Simulation summary

Cl6HfMg (P-31c) was studied in r²SCAN+U+rVV10, where its volume equals 25.1 Å³ per atom.
Within r2SCAN meta-GGA, Pd3Te2 (Cmcm) is found to have a volume of 19.8 Å³ per atom.
GdO8P2Tb (I-4m2) was studied in HSE06 hybrid DFT, where its volume equals 12.3 Å³ per atom.
O5UW (Pcca) was studied in r2SCAN meta-GGA, where its volume equals 14.2 Å³ per atom.
Within PBE0, Ag2ZrF7 (Cmcm) is found to have a volume of 15.5 Å³ per atom.
Within r2SCAN meta-GGA, C3N6Sc2 (R-3c) is found to have a volume of 13.5 Å³ per atom.
Experimentally, CrO2 (P42/mnm) has a volume of 9.50 Å³/atom (diffraction). Within r2SCAN meta-GGA, CrO2 (Pnma) is found to have a volume of 10.3 Å³ per atom.
Cd2ZnSe2S (Cmc21) was studied in r2SCAN meta-GGA, where its volume equals 25.4 Å³ per atom.
Within r2SCAN meta-GGA, Rh2Si2Y (I4/mmm) is found to have a volume of 16.2 Å³ per atom.
AlTi2Zn2 (I4/mmm) was studied in r2SCAN meta-GGA, where its volume equals 15.3 Å³ per atom.
Within r2SCAN meta-GGA, Ca3PtZn2 (Pnma) is found to have a volume of 25.9 Å³ per atom.
Within r2SCAN meta-GGA, AsKNa2O4 (I-42m) is found to have a volume of 14.8 Å³ per atom.